Computed values

Ti2PtH2 in I4/mmm, No. 139 | r2SCAN | volume 10.4 Å³ per atom
KTl2 in P63/mmc, No. 194 | r2SCAN | density 7.35 g/cm³ | energy above competing phases 20 meV/atom | cohesive energy 1.83 eV/atom | states at Fermi level 0.49 per eV per atom
cubic perovskite lithium strontium hydride | r2SCAN | highest vibration at Γ, without the longitudinal shift 1097 cm⁻¹ | frequency of the strongest infrared line 626 cm⁻¹ | share of the strongest infrared line in the strength of all 84 % | strength of the strongest infrared line 8058 km/mol per formula unit | strength per volume of all the infrared lines 175.22 km/mol per Å³
Li3Pb2 in I4/mmm, No. 139 | r2SCAN | formation energy -0.31 eV per atom
CaAgPb in P-6m2, No. 187 | r2SCAN | volume 25.8 Å³ per atom
WSe2 in P-6m2 | r2SCAN, of the electrons alone | birefringence 1.520 | refractive index 3.199 [expt.: WSe2 (P63/mmc): refractive index 4.5 (at 589 nm, only one index listed); WSe2 (layered, uniaxial, P63/mmc): size of the birefringence 1.34 (at 1550 nm, optically negative, spectroscopic ellipsometry)]
V2Ru in P-3m1, No. 164 | r2SCAN | volume 13.3 Å³ per atom
Sr3Ca2Au2O8 in Fmmm, No. 69 | r2SCAN | net magnetic moment 0.00 μB per atom
CuScTe2 in P3m1, No. 156 | r2SCAN+rVV10 | volume 25.6 Å³ per atom
NbVO5 in P21/m, No. 11 | r2SCAN+D4 | volume 13.0 Å³ per atom
rock-salt magnesia | r2SCAN | density 3.60 g/cm³ | energy above competing phases -1570 meV/atom | cohesive energy 5.25 eV/atom [expt.: density 3.6 g/cm³ (periclase, 298 K), cohesive energy 5.182 eV per atom (not a direct heat of vaporisation)]
WMoS4 in P-6m2 | r2SCAN+D4 | calculated Kane energy of the transition across the least direct gap 0.04 eV | calculated height of the onset of absorption above the band gap 0.56 eV
NiPdZn2 in Pmmm | r2SCAN | formation energy -0.41 eV per atom
Cu3Tl2In2Ga8 in I4/mmm, No. 139 | PBEsol | net magnetic moment 0.00 μB per atom
KSi2P3 in C2/c, No. 15 | r2SCAN+rVV10 with independent particles and HSE06's gap, where absorption reaches 1 per μm (remark: by direct transitions alone, 0.78 eV above the indirect gap) | photon energy at which absorption reaches 1 per μm 2.45 eV
SrRh4P3 in P4/mmm, No. 123 | r2SCAN | highest vibration at Γ, without the longitudinal shift 395 cm⁻¹ | lowest optical vibration 70 cm⁻¹ | frequency of Sr in step with its own copies 95 cm⁻¹
CdNiO2 in R-3m, No. 166 | r2SCAN+U | volume 11.0 Å³ per atom
KThP3O10 in P212121 | r2SCAN | net magnetic moment 0.00 μB per atom
YSbBr6 in P-31m, No. 162 | the Bethe-Salpeter equation (on r2SCAN's bands) | binding energy of the lowest singlet exciton by the Bethe-Salpeter equation 0.735 eV | height of the first bright exciton above the lowest singlet 0.000 meV | total oscillator strength of the first bright exciton 0.75 per nm³ | best-polarised oscillator strength of the first bright exciton 1.1 per nm³ | height of the lowest singlet exciton above the lowest triplet 601.9 meV
BiCr3S6 in C2/m, No. 12 | r2SCAN+rVV10 | volume 20.5 Å³ per atom
ScNb2O2N3 in Cmcm, No. 63 | r2SCAN | volume 13.0 Å³ per atom
Zr11TiO24 in P1, No. 1 | r2SCAN | formation energy -3.68 eV per atom
LiRaP in P4/nmm, No. 129 | r2SCAN+rVV10 with independent particles and HSE06's gap, at long wavelengths | long-wave birefringence by independent particles 0.215 | long-wave refractive index by independent particles 2.93
PrPd2Ag7 in P4/mmm, No. 123 | r2SCAN | resistivity at 300 K of a square wire 8 nm wide in r2SCAN 17.8 μΩ cm